Compound	Symmetry	Case	Theory	Cell volume per atom [Å^3/atom]	experiment
Hf2TiZr6Ag3	Cmmm	-1.5% biaxial strain in the (001) plane	PBEsol	20.0	-
A15 Ti3Pt	-	(111) biaxial strain, ε = +2%	MS-B86bl	16.2	unstrained Ti3Pt (Pm-3n): volume 15.91 Å³/atom (diffraction)